First-principles data

Q: What does DFT (LDA) give for a Br(Te) center in Y5Te (P4/mmm) (1 in 4)?
A: The average DOS within approximately ±0.4 eV of the Fermi level is 1.392 states/eV per atom.

Q: What does DFT-r2SCAN give for the ScCuGa2 (001) surface (Cmcm) (9.5 Å film)?
A: The surface energy σ is 1.67 J/m^2.

Task: estimate the r2SCAN50 result for chalcopyrite silver aluminium sulfide (I-42d).
Answer: calculated widest gap in the density of states around EF 5.976 eV and calculated HOMO-LUMO gap 5.976 eV
Experimentally, it has a band gap of 3.19 eV (single crystal, 300 K, thermoreflectance).

Task: estimate the DFT-HSE06 result for the (010) surface of LaYCo2 (Amm2) (10.0 Å film).
Answer: calculated bandgap 0.00 eV

Task: estimate the DFT (LDA) result for the (100) surface of Pb4SnSSe4 (I4/m) (14.3 Å film).
Answer: calculated bandgap 0.28 eV

Task: estimate the DFT-r2SCAN result for Cr substituting for Nb in NbAs2 (C2/m) (16.7% Cr).
Answer: largest local magnetic moment (spin contribution) 2.299 μB

Task: estimate the DFT-r2SCAN result for the NbMo2Al8 (100) surface (C2/m) (9.1 Å film).
Answer: surface energy σ 2.23 J/m^2

Task: estimate the DFT-r2SCAN result for a Mn(In) center in α′-Ag3In (Pm-3m) (1 in 8) (remark: doubtful).
Answer: substitution energy 0.24 eV

Task: estimate the PET-OMat-S (machine-learned potential) result for a Va(Sr) (q = 0) center in SrMg3Cu (P21/m) (60-atom cell, from the pure elements).
Answer: formation energy E_f 1.78 eV

Task: estimate the DFT-HSE06 result for the (110) surface of PtNi4 (I4/m) (4.0 Å film) (remark: doubtful).
Answer: work function φ 4.17 eV

Task: estimate the DFT-HSE06 result for a neutral Ga-on-Se antisite in In4GaTe3Se2 (C2/m) (30-atom cell).
Answer: average DOS within approximately ±0.4 eV of the Fermi level 0.310 states/eV per atom

Q: What does DFT-HSE06 give for the (110) surface of Pd4Ni5 (I4/mmm) (11.0 Å film) (remark: doubtful: the run may have ended in a false, metastable or unconverged electronic or spin state)?
A: The average DOS within approximately ±0.2 eV of the Fermi level is 0.296 states/eV per atom, the spin polarisation near the Fermi level is -26.50 % and the largest local magnetic moment (spin contribution) is 1.329 μB.

Task: estimate the DFT-r2SCAN result for Cu7Zn2 (P-62m).
Answer: length of lattice vector a 6.954 Å and c-axis length 2.568 Å

Q: What does DFT-r2SCAN give for a Hf(i) (q = 0) center in Hf2ZnC (P21/m) (32-atom cell)?
A: The largest atomic shift in the host crystal is 0.951 Å.

Task: estimate the DFT-PBEsol result for a Se(I) (q = 0) center (site 1 of 2) in Ba4PdSeI2 (P2/m) (32-atom cell).
Answer: average DOS within approximately ±0.4 eV of the Fermi level 0.686 states/eV per atom

Q: What does HSE12s give for the NaSnF2Br (010) surface (P21/m) (8.1 Å film)?
A: The calculated bandgap is 4.23 eV.

Q: What does DFT-PBEsol give for the cerium monoxide (001) surface (Fm-3m) (7.4 Å film)?
A: The average DOS within approximately ±0.2 eV of the Fermi level is 2.952 states/eV per atom.

Q: What does AM05 give for a Hf(In) center in AgInSiSe4 (I-4) (1 in 5)?
A: The net μ_spin per cell is 0.926 μB and the largest local magnetic moment (spin contribution) is 0.528 μB.

Task: estimate the DFT-HSE06 result for an As(Mn) center in AlB2-type manganese diboride (P6/mmm) (1 in 8) (remark: not the ground state; doubtful: it includes the strain energy of another functional's geometry).
Answer: substitution energy 2.44 eV

Task: estimate the HISS result for a Sn(i) (q = 0) center in Sn3BiTe4 (R-3m) (32-atom cell).
Answer: average DOS within approximately ±0.4 eV of the Fermi level 0.283 states/eV per atom

Q: What does DFT-r2SCAN give for a sheet of UO2F2 (R-3m) (1 layer)?
A: The directionally averaged hole effective mass (harmonic mean) is 4.205 m_0.

Q: What does DFT (LDA) give for W substituting for Tc in TcBr3 (Pmmn) (25% W)?
A: The average DOS within approximately ±0.4 eV of the Fermi level is 0.805 states/eV per atom.

Q: What does SevenNet-0 (machine-learned potential) give for a Va(F) (q = 0) center (site 1 of 3) in Sc2InF7 (Cmmm) (30-atom cell, from the pure elements)?
A: The formation energy E_f is 4.74 eV.

Task: estimate the DFT-r2SCAN result for Ba2Sr2HfSnS8 (Pm).
Answer: electron effective mass m* 0.82 m_0

Q: What does DFT (LDA) give for Sn substituting for Al in Cu3AlTe4 (P-43m) (1 in 4)?
A: The average DOS within approximately ±0.4 eV of the Fermi level is 0.501 states/eV per atom.

Q: What does DFT-HSE06 give for the LuSF (11-20) surface (R-3m) (3.9 Å film)?
A: The calculated minimum direct band gap is 4.289 eV.

Task: estimate the HSE06+D3 result for a 2D sheet of Ga2TeS (P-3m1) (1 layer).
Answer: average nearest-neighbour interatomic distance 2.469 Å, separation of the outermost nuclei along the surface normal 4.767 Å and length of lattice vector a 3.838 Å

Task: estimate the PBE0@PBE result for the Ca2ZrSnS6 (010) surface (P21/c) (3.5 Å film).
Answer: E_vac − E_CBM 3.45 eV

Task: estimate the DFT-PBEsol result for Ag2CdSiS2Se2 (Fmm2).
Answer: S-wave velocity of the polycrystalline material 1.800 km/s and θD from elastic constants 212.1 K

Q: What does DFT-PBEsol give for the L12-ordered CrPt3 (311) surface (3.5 Å film)?
A: The average DOS within approximately ±0.2 eV of the Fermi level is 1.232 states/eV per atom and the spin polarisation near the Fermi level is 40.70 %.

Q: What does DFT-PBEsol give for the BaMnFeAs2 (100) surface (I-4m2) (7.9 Å film) (remark: doubtful)?
A: The calculated bandgap is 0.00 eV.

Task: estimate the optB86b-vdW result for molybdenum digermanide (P6222).
Answer: atomic volume 15.4 Å³ per atom
In the lab, MoGe2 (Pnma) shows a volume of 15.65 Å³/atom (diffraction).